Simulation summary

We ran PBEsol on O3-RhNaO2 in R-3m (ε_biax = -0.75% in the (0001) plane) and found that its atomic volume is 10.6 Å^3/atom. Measurements on unstrained RhNaO2 (R-3m) find a volume of 10.75 Å³/atom (diffraction).